- Ni3PdFe3Mn in P4mm, #99, uniaxial [110] strain of +0.5%: DFT-PBE magnetization M 1.76 μB/atom
- ordered ReS1.5Te0.5 in P3m1, #156: DFT-PBEsol magnetization M 0.06 μB/atom
- Ni4TbSi in Cmmm, #65, ε_biax = +1% in the (001) plane, all other strains zero: DFT-PBE magnetization M 1.01 μB/atom
- CoIr in Pm, #6: DFT-PBE magnetization M 0.86 μB/atom
- VSSe, sheet, +0.5% biaxial strain in its plane: PW91 magnetization M 0.33 μB/atom
- BiFe3Li2O8 in R-3m, #166: PBE+U magnetization M 0.00 μB/atom
- VTaNb2O8 in Cmm2, #35: DFT-PBEsol (remark: not the ground state) magnetization M 0.26 μB/atom
- Ni13Lu4B4 in Cmmm, #65: DFT-PBE magnetization M 0.00 μB/atom
- Ni3Pd2PtCo2 in Pmm2, #25, applied [001]–[100] shear of +1.5%: DFT-PBEsol magnetization M 0.88 μB/atom
- Sr2TiRuO6 in P4/mbm: DFT-PBE magnetization M 0.17 μB/atom
- FeBi2ScO6 in R3, #146, under biaxial strain of +2.25% in the (0001) plane: PBEsol+U (remark: not the ground state) magnetization M 0.50 μB/atom
- Mn2S3O9 in P63/m, #176: PBE+U magnetization M 0.57 μB/atom
- sarcopside-type Ni3P2O8 in P21/c, #14: DFT-r2SCAN magnetization M 0.46 μB/atom
- Ti2CoCu in P4/mmm, -0.5% biaxial strain in the (100) plane: DFT (LDA) (remark: doubtful) magnetization M 0.00 μB/atom
- Ni3Co3Fe2 in P4mm, #99: DFT-PBEsol magnetization M 1.49 μB/atom
- HgMnBa2S4 in P4/mmm, #123, ferromagnetic (110) planes stacked antiferromagnetically: HSE03 magnetization M 0.00 μB/atom
- HfV3O8 in C2/m: DFT-PBEsol magnetization M 0.25 μB/atom
- NbNi3 in Pm-3m, at 7.5 GPa: DFT-r2SCAN magnetization M 0.23 μB/atom
- PtFe in R-3m, -2% biaxial strain in the (0001) plane: DFT-r2SCAN (remark: not the ground state) magnetization M 0.00 μB/atom [observed: unstrained PtFe (P4/mmm): net moment 1.7 μB/atom]
- AlCo in P-3m1, #164, using the CoFe cell parameters: PW91 magnetization M 0.00 μB/atom
- TiCoPtAl in Pmmm, -0.8% biaxial strain in the (001) plane: DFT-PBE magnetization M 0.23 μB/atom
- Sn3MoS8 in R-3m, #166, under biaxial strain of -2.4% in the (11-20) plane: rev-vdW-DF2 (remark: doubtful: differences from other cells or methods may come from unequal k-meshes, smearings or other settings) magnetization M 0.12 μB/atom
- AlNi3 in Pm-3m, #221, using the Pt3Al cell parameters: DFT (LDA) magnetization M 0.19 μB/atom [observed: unstrained AlNi3 (L12, Pm-3m): saturation moment per atom 0.0575 μB]
- NiNaK2As2 in Ibam, #72: DFT-PBE magnetization M 0.00 μB/atom